How well do first-principles methods describe RbYbO2 (R-3m)?

Volume: calculated: PBEsol 15.94 Å³/atom; MACE-MPA-0 (machine-learned potential) 17.49 Å³/atom; HSE06 16.22 Å³/atom; r2SCAN 16.42 Å³/atom | expt.: 16.15 Å³/atom (diffraction)
Lattice constant c: calculated: r2SCAN 19.42 Å; HSE06 19.44 Å | expt.: 19.2 Å (α-NaFeO2 type); 19.24 Å (diffraction)
Lattice constant a: calculated: r2SCAN 3.426 Å; HSE06 3.4 Å | expt.: 3.41 Å (diffraction)